GGA-PBEsol run on Sr [Fm-3m] finished: unit-cell edge length a = 5.918 angstrom, calculated density = 2.807 g/cm3, mean nearest-neighbor separation = 4.185 angstrom, mean separation ⟨d⟩ between strontium and its 12 closest neighbors = 4.185 angstrom [experiment: a = 6.08 Å (fcc), density 2.64 g/cm³ (fcc)]
GGA-PBEsol run on alpha-Zr2N2S, +1% isotropic strain within the (0001) plane finished: unit-cell edge length a = 3.629 angstrom, c-axis lattice parameter = 6.321 angstrom, calculated density = 5.586 g/cm3, mean nearest-neighbor separation = 2.273 angstrom, shortest N–neighbor distance in the first coordination shell = 2.140 angstrom, maximum distance from N to its first-shell neighbors = 2.150 angstrom [experiment: unstrained Zr2N2S (P-3m1): a = 3.605, c = 6.412 Å (diffraction)]
GGA-PBEsol run on AlBNP [P3m1] finished: unit-cell edge length a = 3.155 angstrom, c-axis lattice parameter = 5.305 angstrom, calculated density = 3.006 g/cm3, mean nearest-neighbor separation = 1.766 angstrom, shortest B–neighbor distance in the first coordination shell = 1.595 angstrom, maximum distance from B to its first-shell neighbors = 1.595 angstrom
GGA-PBEsol run on TiSi2C3 [I-4m2], -0.5% biaxial strain in the (001) plane finished: unit-cell edge length a = 3.128 angstrom, c-axis lattice parameter = 13.64 angstrom, calculated density = 3.487 g/cm3, mean nearest-neighbor separation = 1.910 angstrom, shortest C–neighbor distance in the first coordination shell = 1.886 angstrom, maximum distance from C to its first-shell neighbors = 2.010 angstrom
GGA-PBEsol run on delta-Al3Ni2 finished: unit-cell edge length a = 4.003 angstrom, c-axis lattice parameter = 4.860 angstrom, calculated density = 4.883 g/cm3, mean nearest-neighbor separation = 2.418 angstrom, shortest Ni–neighbor distance in the first coordination shell = 2.417 angstrom, maximum distance from Ni to its first-shell neighbors = 2.710 angstrom [experiment: a = 4.04, c = 4.9 Å (D5_13 type), density 4.9 g/cm³]
GGA-PBEsol run on hexagonal NbB2 finished: unit-cell edge length a = 3.096 angstrom, c-axis lattice parameter = 3.287 angstrom, calculated density = 6.972 g/cm3, mean nearest-neighbor separation = 2.001 angstrom, mean separation ⟨d⟩ between niobium and its 12 closest neighbors = 2.428 angstrom [experiment: a = 3.089, c = 3.3 Å (ε, AlB2 type), density 6.97 g/cm³ (hexagonal)]
r²SCAN run on LaHg [R-3m] finished: unit-cell edge length a = 5.516 angstrom, c-axis lattice parameter = 6.747 angstrom, calculated density = 9.513 g/cm3, mean nearest-neighbor separation = 3.373 angstrom, mean separation ⟨d⟩ between mercury and its 8 closest neighbors = 3.376 angstrom
GGA-PBEsol run on magnesium zinc oxide MgZn2O3 [I-4m2], +4.5% strain applied along the [001] axis finished: unit-cell edge length a = 3.179 angstrom, c-axis lattice parameter = 14.12 angstrom, calculated density = 4.727 g/cm3, mean nearest-neighbor separation = 1.975 angstrom, shortest O–neighbor distance in the first coordination shell = 1.970 angstrom, maximum distance from O to its first-shell neighbors = 1.983 angstrom